First-principles data

1. MgOsO4(010) surface [Cmmm], d_slab = 13.0 Å: rev-vdW-DF2 (remark: doubtful: it includes the strain energy of another functional's geometry) surface formation energy 0.87 J/m2
2. ScZnIn [P63mc]: DFT-PBEsol mean density of states in a window of roughly ±0.2 eV centred on EF 0.280 states/eV per atom, Voigt–Reuss–Hill shear modulus 55.26 GPa, Hill-averaged Young's modulus 134.7 GPa, elastic tensor component C11 162.3 GPa, elastic tensor component C12 60.18 GPa, elastic tensor component C13 41.29 GPa
3. CaAu4Cd2(100) surface [I4/mmm], d_slab = 10.6 Å: HSE12 (remark: doubtful: it includes the strain energy of another functional's geometry) surface formation energy 1.00 J/m2
4. Ti2VMoC4 [R3m], Hf on the Ti site (Hf_{Ti}) (site 1 of 2), site fraction 1/8: vdW-DF3-opt2 (remark: doubtful: the cells may differ in a second way, such as a distortion that only some of them made, so their differences needn't come from the stated change) mean density of states in a window of roughly ±0.4 eV centred on EF 0.371 states/eV per atom
5. CaAg2Ga [R-3m], (10-10) surface, 5.2 Å film: DFT-HSE06 theoretical bandgap energy 0.00 eV
6. SrAuAs [P63/mmc]: r²SCAN+rVV10 theoretical HOMO-LUMO energy gap ΔEHL 0.000 eV
7. La2Mn2Rh3B4 [Fmmm]: BEEF-vdW magnetization M 0.28 μ_B/atom
8. Mg3BN3 [P4/mmm], neutral B interstitial (B_{i}), 56 atoms per supercell: AM05 total magnetization of the cell 0.956 μB, maximum spin magnetic moment on a single atom 0.063 μB
9. ordered CdSiAs1.5P0.5 [C2]: DFT-HSE06 theoretical bandgap energy 1.73 eV
10. Ce2Mn3FeGe4 [C222]: DFT-PBEsol magnetization M 0.69 μ_B/atom
11. chalcopyrite AgInSe2(110) surface, d_slab = 10.7 Å: DFT-r2SCAN theoretical direct band gap 1.312 eV [lab value: bulk AgInSe2 (chalcopyrite, I-42d): band gap 1.2 eV (298 K)]
12. La2Co5B4 [Fmmm], Fe substituting for Co (site 2 of 3), 1 in 15: DFT-HSE06 ΔE_sub 0.49 eV
13. ordered Mg1.5Zn0.5SiO4 [P-3m1], In on the Si site (In_{Si}), site fraction 1/6: DFT-r2SCAN (remark: doubtful) ΔE_sub 7.45 eV
14. FePt3 [P63/mmc], (10-10) surface, 9.5 Å film: TASK mean density of states in a window of roughly ±0.2 eV centred on EF 0.728 states/eV per atom, near-EF spin polarization -44.86 %, maximum spin magnetic moment on a single atom 3.652 μB
15. ordered W0.5Mo0.5STe [P2/m]: optB88-vdW theoretical direct band gap 1.216 eV
16. TiTaSn4 [I4/mcm], neutral Sn interstitial (Sn_{i}), 24 atoms per supercell: DFT-HSE06 mean density of states in a window of roughly ±0.4 eV centred on EF 0.365 states/eV per atom
17. Ta3Pd [Cmmm], (100) surface, 6.9 Å film: EAM (force field) surface formation energy 2.17 J/m2
18. ZnSiAsP [I212121]: DFT-PBEsol mean As–neighbor distance (4 nearest neighbors) 2.388 angstrom
19. Pt2Al [Pnma]: DFT-PBEsol ΔEf -0.86 eV atom⁻¹ [lab value: Pt2Al (Pmma): formation enthalpy -264 kJ/mol, or -0.9121 eV/atom (quoted from the de Boer 1988 and Pretorius 1991 compilations)]
20. BaLaNO(11-20) surface [R3m], d_slab = 9.4 Å: DFT-r2SCAN ionization energy 2.18 eV
21. TlGeF2Br [P21/m], nanosheet, 1L: DFT (LDA) (remark: doubtful: the cell may not be fully relaxed) theoretical direct band gap 2.799 eV
22. YFe4Ge2 [P42/mnm]: DFT-PBEsol magnetization M 0.51 μ_B/atom
23. La2Au4Ga3Sb [P-4m2], neutral Ga antisite on the Au site (Ga_{Au}) (site 2 of 3), relative to the pure elements, supercell of 30 atoms: BEEF-vdW (remark: doubtful: it includes the strain energy of another functional's geometry) formation energy 0.00 eV
24. Ti10PtSb5 [I422], neutral Ti-on-Sb antisite (next to 10 Ti), 32-atom cell: DFT-HSE06 mean density of states in a window of roughly ±0.4 eV centred on EF 0.582 states/eV per atom